Within phonons alone in r2SCAN, at 300 K, WC-type MoP is found to have a mean free path of electrons at 300 K in r2SCAN, with any correction for spin-orbit coupling of 10.7 nm and a phonon-limited resistivity at 300 K in r2SCAN, with any correction for spin-orbit coupling of 11.12 μΩ cm.
Within phonons alone in r2SCAN, at 300 K, orthorhombic CaPdIn4 in Cmcm, no. 63 is found to have a mean free path of electrons at 300 K in r2SCAN, with any correction for spin-orbit coupling of 10.6 nm and a phonon-limited resistivity at 300 K of 15.88 μΩ cm.
CaPdIn2 in Cmcm was studied in phonons alone in r2SCAN, at 300 K, where its mean free path of electrons at 300 K in r2SCAN, with any correction for spin-orbit coupling equals 10.7 nm and its phonon-limited resistivity at 300 K equals 15.81 μΩ cm.
trigonal Ta2Re in P-3m1, no. 164 was studied in the Boltzmann equation for a metal (on r2SCAN's electron-phonon coupling, with PBEsol's spin-orbit correction), where its mean free path of electrons at 300 K in r2SCAN, with any correction for spin-orbit coupling equals 15.1 nm, its phonon-limited resistivity at 300 K equals 6.88 μΩ cm, its resistivity at 300 K of a square wire 8 nm wide in r2SCAN, with any correction for spin-orbit coupling equals 17.9 μΩ cm, its Drude lifetime of the electrons at 300 K in r2SCAN, with any correction for spin-orbit coupling equals 18.1 fs, its ratio of the highest to the lowest resistivity by direction in r2SCAN, with any correction for spin-orbit coupling equals 1.10 and its phonon-limited resistivity at 300 K along the best direction in r2SCAN, with any correction for spin-orbit coupling equals 6.67 μΩ cm.
tetragonal Sc3SnO in P4/mbm, no. 127 was studied in the Boltzmann equation for a metal (on r2SCAN's electron-phonon coupling, with PBEsol's spin-orbit correction), where its mean free path of electrons at 300 K in r2SCAN, with any correction for spin-orbit coupling equals 3.6 nm, its phonon-limited resistivity at 300 K equals 71.76 μΩ cm, its resistivity at 300 K of a square wire 8 nm wide in r2SCAN, with any correction for spin-orbit coupling equals 67.6 μΩ cm, its Drude lifetime of the electrons at 300 K in r2SCAN, with any correction for spin-orbit coupling equals 12.5 fs, its ratio of the highest to the lowest resistivity by direction in r2SCAN, with any correction for spin-orbit coupling equals 1.77 and its phonon-limited resistivity at 300 K along the best direction in r2SCAN, with any correction for spin-orbit coupling equals 51.01 μΩ cm.
Within phonons alone in r2SCAN, at 300 K, β-ZrSi is found to have a mean free path of electrons at 300 K in r2SCAN, with any correction for spin-orbit coupling of 18.6 nm and a phonon-limited resistivity at 300 K of 13.42 μΩ cm. Experiment gives ZrSi (orthorhombic) a resistivity of 49.4 μΩ cm.
cubic Nb9Mo7 in Pm-3m, no. 221 was studied in phonons alone in r2SCAN, at 300 K, where its mean free path of electrons at 300 K in r2SCAN, with any correction for spin-orbit coupling equals 12.6 nm and its phonon-limited resistivity at 300 K equals 5.67 μΩ cm.
Within phonons alone in r2SCAN, at 300 K, tetragonal LaC2 in I4/mmm, no. 139 is found to have a mean free path of electrons at 300 K in r2SCAN, with any correction for spin-orbit coupling of 8.5 nm and a phonon-limited resistivity at 300 K of 16.03 μΩ cm.
orthorhombic HfGe2 in Cmcm, no. 63 was studied in the Boltzmann equation for a metal (on r2SCAN's electron-phonon coupling, with PBEsol's spin-orbit correction), where its mean free path of electrons at 300 K in r2SCAN, with any correction for spin-orbit coupling equals 9.1 nm, its phonon-limited resistivity at 300 K equals 29.16 μΩ cm, its resistivity at 300 K of a square wire 8 nm wide in r2SCAN, with any correction for spin-orbit coupling equals 43.0 μΩ cm, its Drude lifetime of the electrons at 300 K in r2SCAN, with any correction for spin-orbit coupling equals 13.1 fs, its ratio of the highest to the lowest resistivity by direction in r2SCAN, with any correction for spin-orbit coupling equals 3.19 and its phonon-limited resistivity at 300 K along the best direction in r2SCAN, with any correction for spin-orbit coupling equals 22.17 μΩ cm. Experiment gives it a resistivity of 170 μΩ cm (polycrystal, 293 K, four-probe).
Within the Boltzmann equation for a metal (on r2SCAN's electron-phonon coupling, with PBEsol's spin-orbit correction), hexagonal Hf2SnP in P6_3/mmc, no. 194 is found to have a mean free path of electrons at 300 K in r2SCAN, with any correction for spin-orbit coupling of 2.8 nm, a phonon-limited resistivity at 300 K in r2SCAN, with any correction for spin-orbit coupling of 62.30 μΩ cm, a resistivity at 300 K of a square wire 8 nm wide in r2SCAN, with any correction for spin-orbit coupling of 72.0 μΩ cm, a Drude lifetime of the electrons at 300 K of 4.64 fs, a ratio of the highest to the lowest resistivity by direction in r2SCAN, with any correction for spin-orbit coupling of 1.43 and a phonon-limited resistivity at 300 K along the best direction in r2SCAN, with any correction for spin-orbit coupling of 56.05 μΩ cm.
Within the Boltzmann equation for a metal (on r2SCAN's electron-phonon coupling, with PBEsol's spin-orbit correction), monoclinic AgSbTe in C2/m, no. 12 is found to have a mean free path of electrons at 300 K in r2SCAN, with any correction for spin-orbit coupling of 7.0 nm, a phonon-limited resistivity at 300 K in r2SCAN, with any correction for spin-orbit coupling of 120.42 μΩ cm, a resistivity at 300 K of a square wire 8 nm wide in r2SCAN, with any correction for spin-orbit coupling of 167.6 μΩ cm, a Drude lifetime of the electrons at 300 K in r2SCAN, with any correction for spin-orbit coupling of 12.4 fs, a ratio of the highest to the lowest resistivity by direction of 4.35 and a phonon-limited resistivity at 300 K along the best direction of 63.95 μΩ cm.
Within the Boltzmann equation for a metal (on r2SCAN's electron-phonon coupling, with PBEsol's spin-orbit correction), tetragonal Zr2SiAsPo2 in P-4m2, no. 115 is found to have a mean free path of electrons at 300 K in r2SCAN, with any correction for spin-orbit coupling of 12.3 nm, a phonon-limited resistivity at 300 K in r2SCAN, with any correction for spin-orbit coupling of 23.40 μΩ cm, a resistivity at 300 K of a square wire 8 nm wide in r2SCAN, with any correction for spin-orbit coupling of 30.0 μΩ cm, a Drude lifetime of the electrons at 300 K in r2SCAN, with any correction for spin-orbit coupling of 17.2 fs, a ratio of the highest to the lowest resistivity by direction of 40.15 and a phonon-limited resistivity at 300 K along the best direction of 15.79 μΩ cm.
Within phonons alone in r2SCAN, at 300 K, orthorhombic CaNiIn4 in Cmcm, no. 63 is found to have a mean free path of electrons at 300 K in r2SCAN, with any correction for spin-orbit coupling of 12.1 nm and a phonon-limited resistivity at 300 K in r2SCAN, with any correction for spin-orbit coupling of 13.91 μΩ cm.
Within the Boltzmann equation for a metal (on r2SCAN's electron-phonon coupling, with PBEsol's spin-orbit correction), NaCl-type ScBi is found to have a mean free path of electrons at 300 K in r2SCAN, with any correction for spin-orbit coupling of 21.0 nm, a phonon-limited resistivity at 300 K in r2SCAN, with any correction for spin-orbit coupling of 24.64 μΩ cm, a resistivity at 300 K of a square wire 8 nm wide in r2SCAN, with any correction for spin-orbit coupling of 74.6 μΩ cm, a Drude lifetime of the electrons at 300 K in r2SCAN, with any correction for spin-orbit coupling of 34.2 fs, a ratio of the highest to the lowest resistivity by direction in r2SCAN, with any correction for spin-orbit coupling of 1.00 and a phonon-limited resistivity at 300 K along the best direction in r2SCAN, with any correction for spin-orbit coupling of 24.64 μΩ cm.
Within phonons alone in r2SCAN, at 300 K, rhombohedral La3Pd4 in R-3, no. 148 is found to have a mean free path of electrons at 300 K in r2SCAN, with any correction for spin-orbit coupling of 3.1 nm and a phonon-limited resistivity at 300 K in r2SCAN, with any correction for spin-orbit coupling of 91.09 μΩ cm.
Within the Boltzmann equation for a metal (on r2SCAN's electron-phonon coupling, with PBEsol's spin-orbit correction), orthorhombic CaHf3O in Cmcm, no. 63 is found to have a mean free path of electrons at 300 K in r2SCAN, with any correction for spin-orbit coupling of 4.8 nm, a phonon-limited resistivity at 300 K of 50.23 μΩ cm, a resistivity at 300 K of a square wire 8 nm wide in r2SCAN, with any correction for spin-orbit coupling of 46.4 μΩ cm, a Drude lifetime of the electrons at 300 K in r2SCAN, with any correction for spin-orbit coupling of 12.1 fs, a ratio of the highest to the lowest resistivity by direction in r2SCAN, with any correction for spin-orbit coupling of 3.54 and a phonon-limited resistivity at 300 K along the best direction in r2SCAN, with any correction for spin-orbit coupling of 35.15 μΩ cm.
Within phonons alone in r2SCAN, at 300 K, Sc4GeSe3 in I4/mmm is found to have a mean free path of electrons at 300 K in r2SCAN, with any correction for spin-orbit coupling of 7.1 nm and a phonon-limited resistivity at 300 K of 24.15 μΩ cm.
Within the Boltzmann equation for a metal (on r2SCAN's electron-phonon coupling, with PBEsol's spin-orbit correction), orthorhombic MgHf3O in Cmcm, no. 63 is found to have a mean free path of electrons at 300 K in r2SCAN, with any correction for spin-orbit coupling of 3.9 nm, a phonon-limited resistivity at 300 K of 50.82 μΩ cm, a resistivity at 300 K of a square wire 8 nm wide in r2SCAN, with any correction for spin-orbit coupling of 42.4 μΩ cm, a Drude lifetime of the electrons at 300 K in r2SCAN, with any correction for spin-orbit coupling of 10.0 fs, a ratio of the highest to the lowest resistivity by direction in r2SCAN, with any correction for spin-orbit coupling of 2.88 and a phonon-limited resistivity at 300 K along the best direction in r2SCAN, with any correction for spin-orbit coupling of 32.66 μΩ cm.
Within phonons alone in r2SCAN, at 300 K, Ti5Al2C3 MAX phase is found to have a mean free path of electrons at 300 K in r2SCAN, with any correction for spin-orbit coupling of 12.2 nm and a phonon-limited resistivity at 300 K in r2SCAN, with any correction for spin-orbit coupling of 15.58 μΩ cm.
Within the Boltzmann equation for a metal (on r2SCAN's electron-phonon coupling, with PBEsol's spin-orbit correction), hexagonal InTaS2 in P-6m2, no. 187 is found to have a mean free path of electrons at 300 K in r2SCAN, with any correction for spin-orbit coupling of 6.0 nm, a phonon-limited resistivity at 300 K in r2SCAN, with any correction for spin-orbit coupling of 42.64 μΩ cm, a resistivity at 300 K of a square wire 8 nm wide in r2SCAN, with any correction for spin-orbit coupling of 53.6 μΩ cm, a Drude lifetime of the electrons at 300 K of 7.88 fs, a ratio of the highest to the lowest resistivity by direction in r2SCAN, with any correction for spin-orbit coupling of 1.43 and a phonon-limited resistivity at 300 K along the best direction in r2SCAN, with any correction for spin-orbit coupling of 38.40 μΩ cm.
La5GeTe4 in I4/m was studied in the Boltzmann equation for a metal (on r2SCAN's electron-phonon coupling, with PBEsol's spin-orbit correction), where its mean free path of electrons at 300 K in r2SCAN, with any correction for spin-orbit coupling equals 7.2 nm, its phonon-limited resistivity at 300 K equals 29.03 μΩ cm, its resistivity at 300 K of a square wire 8 nm wide in r2SCAN, with any correction for spin-orbit coupling equals 42.0 μΩ cm, its Drude lifetime of the electrons at 300 K in r2SCAN, with any correction for spin-orbit coupling equals 11.5 fs, its ratio of the highest to the lowest resistivity by direction in r2SCAN, with any correction for spin-orbit coupling equals 1.16 and its phonon-limited resistivity at 300 K along the best direction in r2SCAN, with any correction for spin-orbit coupling equals 26.31 μΩ cm.
cubic MoZn7 in Fm-3m, no. 225 was studied in phonons alone in r2SCAN, at 300 K, where its mean free path of electrons at 300 K in r2SCAN, with any correction for spin-orbit coupling equals 11.1 nm and its phonon-limited resistivity at 300 K equals 17.24 μΩ cm.
Within the Boltzmann equation for a metal (on r2SCAN's electron-phonon coupling, with PBEsol's spin-orbit correction), trigonal Pt2In3 in P-3m1, no. 164 is found to have a mean free path of electrons at 300 K in r2SCAN, with any correction for spin-orbit coupling of 20.0 nm, a phonon-limited resistivity at 300 K in r2SCAN, with any correction for spin-orbit coupling of 9.81 μΩ cm, a resistivity at 300 K of a square wire 8 nm wide in r2SCAN, with any correction for spin-orbit coupling of 24.7 μΩ cm, a Drude lifetime of the electrons at 300 K of 18.8 fs, a ratio of the highest to the lowest resistivity by direction in r2SCAN, with any correction for spin-orbit coupling of 2.04 and a phonon-limited resistivity at 300 K along the best direction in r2SCAN, with any correction for spin-orbit coupling of 8.15 μΩ cm.
orthorhombic ZrPdSb in Pnma, no. 62 was studied in the Boltzmann equation for a metal (on r2SCAN's electron-phonon coupling, with PBEsol's spin-orbit correction), where its mean free path of electrons at 300 K in r2SCAN, with any correction for spin-orbit coupling equals 3.5 nm, its phonon-limited resistivity at 300 K in r2SCAN, with any correction for spin-orbit coupling equals 85.50 μΩ cm, its resistivity at 300 K of a square wire 8 nm wide in r2SCAN, with any correction for spin-orbit coupling equals 83.9 μΩ cm, its Drude lifetime of the electrons at 300 K equals 9.6 fs, its ratio of the highest to the lowest resistivity by direction in r2SCAN, with any correction for spin-orbit coupling equals 2.05 and its phonon-limited resistivity at 300 K along the best direction in r2SCAN, with any correction for spin-orbit coupling equals 63.51 μΩ cm.
Within phonons alone in r2SCAN, at 300 K, La3Cu2Ge4 in C2/m is found to have a mean free path of electrons at 300 K in r2SCAN, with any correction for spin-orbit coupling of 4.3 nm and a phonon-limited resistivity at 300 K in r2SCAN, with any correction for spin-orbit coupling of 68.69 μΩ cm.
hexagonal Zr6CoSb2 in P-62m, no. 189 was studied in the Boltzmann equation for a metal (on r2SCAN's electron-phonon coupling, with PBEsol's spin-orbit correction), where its mean free path of electrons at 300 K in r2SCAN, with any correction for spin-orbit coupling equals 3.3 nm, its phonon-limited resistivity at 300 K in r2SCAN, with any correction for spin-orbit coupling equals 58.80 μΩ cm, its resistivity at 300 K of a square wire 8 nm wide in r2SCAN, with any correction for spin-orbit coupling equals 31.2 μΩ cm, its Drude lifetime of the electrons at 300 K equals 8.18 fs, its ratio of the highest to the lowest resistivity by direction in r2SCAN, with any correction for spin-orbit coupling equals 5.10 and its phonon-limited resistivity at 300 K along the best direction in r2SCAN, with any correction for spin-orbit coupling equals 27.28 μΩ cm.
hexagonal Ti5Sn3 in P6_3/mcm, no. 193 was studied in the Boltzmann equation for a metal (on r2SCAN's electron-phonon coupling, with PBEsol's spin-orbit correction), where its mean free path of electrons at 300 K in r2SCAN, with any correction for spin-orbit coupling equals 2.9 nm, its phonon-limited resistivity at 300 K in r2SCAN, with any correction for spin-orbit coupling equals 95.25 μΩ cm, its resistivity at 300 K of a square wire 8 nm wide in r2SCAN, with any correction for spin-orbit coupling equals 66.3 μΩ cm, its Drude lifetime of the electrons at 300 K in r2SCAN, with any correction for spin-orbit coupling equals 12.0 fs, its ratio of the highest to the lowest resistivity by direction in r2SCAN, with any correction for spin-orbit coupling equals 2.56 and its phonon-limited resistivity at 300 K along the best direction in r2SCAN, with any correction for spin-orbit coupling equals 56.59 μΩ cm.
Within the Boltzmann equation for a metal (on r2SCAN's electron-phonon coupling, with PBEsol's spin-orbit correction), Hf3BN2 in Immm is found to have a mean free path of electrons at 300 K in r2SCAN, with any correction for spin-orbit coupling of 9.1 nm, a phonon-limited resistivity at 300 K in r2SCAN, with any correction for spin-orbit coupling of 16.59 μΩ cm, a resistivity at 300 K of a square wire 8 nm wide in r2SCAN, with any correction for spin-orbit coupling of 22.1 μΩ cm, a Drude lifetime of the electrons at 300 K of 10.67 fs, a ratio of the highest to the lowest resistivity by direction in r2SCAN, with any correction for spin-orbit coupling of 1.43 and a phonon-limited resistivity at 300 K along the best direction in r2SCAN, with any correction for spin-orbit coupling of 13.89 μΩ cm.
Lu2ZrN2 in Immm was studied in the Boltzmann equation for a metal (on r2SCAN's electron-phonon coupling, with PBEsol's spin-orbit correction), where its mean free path of electrons at 300 K in r2SCAN, with any correction for spin-orbit coupling equals 4.4 nm, its phonon-limited resistivity at 300 K in r2SCAN, with any correction for spin-orbit coupling equals 33.93 μΩ cm, its resistivity at 300 K of a square wire 8 nm wide in r2SCAN, with any correction for spin-orbit coupling equals 33.3 μΩ cm, its Drude lifetime of the electrons at 300 K in r2SCAN, with any correction for spin-orbit coupling equals 8.4 fs, its ratio of the highest to the lowest resistivity by direction in r2SCAN, with any correction for spin-orbit coupling equals 3.97 and its phonon-limited resistivity at 300 K along the best direction in r2SCAN, with any correction for spin-orbit coupling equals 24.13 μΩ cm.
Within the Boltzmann equation for a metal (on r2SCAN's electron-phonon coupling, with PBEsol's spin-orbit correction), CsCl-type MgTl is found to have a mean free path of electrons at 300 K in r2SCAN, with any correction for spin-orbit coupling of 8.9 nm, a phonon-limited resistivity at 300 K in r2SCAN, with any correction for spin-orbit coupling of 12.03 μΩ cm, a resistivity at 300 K of a square wire 8 nm wide in r2SCAN, with any correction for spin-orbit coupling of 20.1 μΩ cm, a Drude lifetime of the electrons at 300 K of 5.62 fs, a ratio of the highest to the lowest resistivity by direction in r2SCAN, with any correction for spin-orbit coupling of 1.00 and a phonon-limited resistivity at 300 K along the best direction in r2SCAN, with any correction for spin-orbit coupling of 12.03 μΩ cm.
Within the Boltzmann equation for a metal (on r2SCAN's electron-phonon coupling, with PBEsol's spin-orbit correction), rhombohedral GaSnO2 in R-3m, no. 166 is found to have a mean free path of electrons at 300 K in r2SCAN, with any correction for spin-orbit coupling of 20.7 nm, a phonon-limited resistivity at 300 K in r2SCAN, with any correction for spin-orbit coupling of 8.53 μΩ cm, a resistivity at 300 K of a square wire 8 nm wide in r2SCAN, with any correction for spin-orbit coupling of 14.8 μΩ cm, a Drude lifetime of the electrons at 300 K of 13.2 fs, a ratio of the highest to the lowest resistivity by direction in r2SCAN, with any correction for spin-orbit coupling of 18.91 and a phonon-limited resistivity at 300 K along the best direction in r2SCAN, with any correction for spin-orbit coupling of 5.84 μΩ cm.
orthorhombic ZrCuSn in Pnma, no. 62 was studied in the Boltzmann equation for a metal (on r2SCAN's electron-phonon coupling, with PBEsol's spin-orbit correction), where its mean free path of electrons at 300 K in r2SCAN, with any correction for spin-orbit coupling equals 7.0 nm, its phonon-limited resistivity at 300 K in r2SCAN, with any correction for spin-orbit coupling equals 32.58 μΩ cm, its resistivity at 300 K of a square wire 8 nm wide in r2SCAN, with any correction for spin-orbit coupling equals 32.5 μΩ cm, its Drude lifetime of the electrons at 300 K in r2SCAN, with any correction for spin-orbit coupling equals 14.9 fs, its ratio of the highest to the lowest resistivity by direction equals 2.13 and its phonon-limited resistivity at 300 K along the best direction equals 21.25 μΩ cm.